Computed values

At the DFT (r2SCAN) level, the (11-20) surface of In2AlNP2 [P3m1] (7.7 Å film) shows a surface energy of 0.74 J/m².

At the rev-vdW-DF2 level, alpha-GeSe shows an average volume per atom of 23.4 Å^3/atom. Experimentally, it has a volume of 22.57 Å³/atom (diffraction).

According to DFT (PBEsol), GaAlAsN [Cm] has an excess enthalpy over a mechanical mixture of P3m1 GaAlN2 and P3m1 GaAlAs2 of 158.0 meV/atom.

At the HSEsol level, a sheet of Hf2ZrTiN4Br4 [Fmm2] (1 layer) (remark: doubtful) shows a conduction band minimum below the vacuum level of 4.64 eV.

According to DFT (r2SCAN), the (110) surface of RuCoPtNi [P4mm] (5.6 Å film) has a near-Fermi-level density of states (DOS, window half-width ≈ 0.2 eV) of 1.139 states/eV per atom, a spin polarisation near the Fermi level of -33.22 % and a highest spin moment of any atom of 2.099 Bohr magnetons.

According to DFT (PBE), the ordered Sn0.5Ge0.5O2 (100) surface [Cmmm, orthorhombic] (6.5 Å film) has an average nearest-neighbor distance ⟨dNN⟩ of 1.911 angstrom, a geometric slab thickness excluding atomic radii of 6.344 angstrom and a minimum atomic pair distance r_min of 1.807 angstrom.

At the DFT (r2SCAN) level, the (100) surface of AgCuSn [I4/mmm] (6.2 Å film) (remark: doubtful: it includes the strain energy of another functional's geometry) shows a surface energy of 0.83 J/m².

According to DFT (PBEsol), TaS2 [R-3m] has a near-Fermi-level density of states (DOS, window half-width ≈ 0.2 eV) of 0.478 states/eV per atom.

At the DFT (PBE) level, Ni3Si [P4/mmm, tetragonal] (under +2% of biaxial strain in the (001) plane) shows a near-Fermi-level density of states (DOS, window half-width ≈ 0.4 eV) of 0.530 states/eV per atom.

According to PBE+D3(BJ), a nanosheet of ZnSn3O4 [I4mm, tetragonal] (1 layer) has an enthalpy of formation of -1.16 eV per atom.

At the WC level, the (001) surface of rutile VO2 [P42/mnm] (7.0 Å film) shows a magnetization M of 0.20 μ_B/atom.

At the MACE-MPA-0 (machine-learned potential) level, a neutral Te vacancy in NaKTe [Pnma, orthorhombic] (24-atom cell, from the pure elements) shows an E_form of 3.51 eV.

According to DFT (LDA), a nanosheet of Sb2Se2Te [R3m, rhombohedral] (3 layers) (remark: doubtful) has an ionisation energy of 4.66 eV.

At the PET-MAD-S 1.6 (machine-learned potential) level, Ga2AlBAs4 [Pm] shows an average volume per atom of 20.3 Å^3/atom.

At the PBE+D3(BJ) level, In-site Ge (site 2 of 3) in ordered In0.75Ga0.25Se0.75S0.25 [P3m1, trigonal] (1 in 12) shows an energy of substitution of 1.21 eV.

At the DFT (PBEsol) level, a neutral Rb interstitial in VGaRb4F12 [P-3m1, trigonal] (36-atom cell) shows a total spin magnetic moment of the cell of 1 Bohr magnetons and a highest spin moment of any atom of 0.571 Bohr magnetons.

At the RPBE+D3 level, Bi4AsTe4Cl [C2/m, monoclinic] (remark: doubtful: it includes the strain energy of another functional's geometry) shows an enthalpy of formation of -0.25 eV per atom.

At the DFT (PBE) level, a neutral Cu vacancy in RuCuAl [Fmmm] (24-atom cell, from the pure elements) (remark: doubtful: it includes the strain energy of another functional's geometry) shows an E_form of 0.22 eV.

At the PET-OMat-S (machine-learned potential) level, neutral Mo on the Hf site in cubic Laves phase Mo2Hf (24-atom cell, Mo-rich) shows an E_form of 0.93 eV.

At the r2SCAN+D3(BJ)-ATM level, the ordered In0.5Ga0.5Sb (010) surface [Cm, monoclinic] (11.4 Å film) (remark: doubtful: it includes the strain energy of another functional's geometry) shows a surface energy of 0.50 J/m².

According to DFT (PBE), ordered MoTa0.5Nb0.5O4 [Cmm2, orthorhombic] has an average volume per atom of 11.6 Å^3/atom.

At the DFT (PBEsol) level, Ta substituting for Nb in NbMo2 [P-3m1] (25% Ta) shows a near-Fermi-level density of states (DOS, window half-width ≈ 0.4 eV) of 0.564 states/eV per atom.

According to PBE+D3(BJ), Sb2Se3 [Pnma, orthorhombic] has an a-axis length of 11.66 angstrom, a cell parameter along the b axis of 3.985 angstrom, a unit cell dimension c of 11.31 angstrom, a mass density of 6.073 g/cm3, an average nearest-neighbor distance ⟨dNN⟩ of 2.686 angstrom and a mean layer spacing of 5.830 angstrom. In the lab, it shows a = 11.781, b = 3.977, c = 11.631 Å (powder X-ray diffraction, on the paper's own axes) and a density of 5.81 g/cm³ (orthorhombic).

At the GFN1-xTB (tight binding) level, B6AsN5 [P31m, trigonal] shows a CBM effective mass of 1.78 mₑ.